First-principles data

Formula & Symmetry & Case & experimental value & Functional & Remark & Result \\
\hline
SrAu$_{3}$Ge & #129 & hydrogen in an interstitial position & - & r2SCAN & - & H binding energy (one added atom) -0.32 eV; change in cell volume induced by one extra hydrogen atom 4.7 Å³; net spin moment change of the simulation cell after inserting one hydrogen atom 0.00 Bohr magnetons \\
Y8CrNi8Bi7 & F-43m & - & - & r2SCAN & - & largest atomic magnetic moment 3.65 Bohr magnetons; volume magnetization μ$_{0M}$ 0.00 T; magnitude of the spin polarization at the Fermi level 0.00 %; E(lowest non-FM order) − E(FM) -65 meV per magnetic atom \\
MnB$_{4}$ & #58 & - & MnB4 (monoclinic, Peierls-distorted, P21/c): bulk modulus = 254 GPa (synchrotron powder X-ray diffraction in diamond anvil cell) & r2SCAN & - & B$_{0}$ 280 GPa \\
Ca$_{3}$Ta$_{4}$O$_{12}$F$_{2}$ & #166 & - & - & a hybrid's calculation of manganese's light (HSE06 ΔSCF on r2SCAN+U's structure, scaled to measurement) & - & photon energy of Mn(II) emission 1.947 eV \\
Pd5Ge & C2/m & - & - & RPBE & on (023) & electrochemical double layer capacitance per unit area at the RPBE level 16.0 μF/cm²; E$_{pzc}$ from RPBE 0.12 V \\
ZrCoGa$_{5}$ & #123 & - & - & r2SCAN+rVV10 & - & theoretical density 7.55 g/cm3; decomposition energy (negative if stable) -21 meV atom⁻¹; cohesive energy E$_{c}$ 4.16 eV/atom; density of states at the Fermi level 0.31 per eV per atom \\
RbCdCl$_{3}$ & #62 & (111) surface & - & r2SCAN+rVV10 & - & surface energy γ 0.34 J m-2 \\
FeZrSbO$_{6}$ & #149 & - & - & HSE06 & - & calculated smallest direct gap 3.70 eV; theoretical density 5.87 g/cm3; decomposition energy (negative if stable) 51 meV atom⁻¹ \\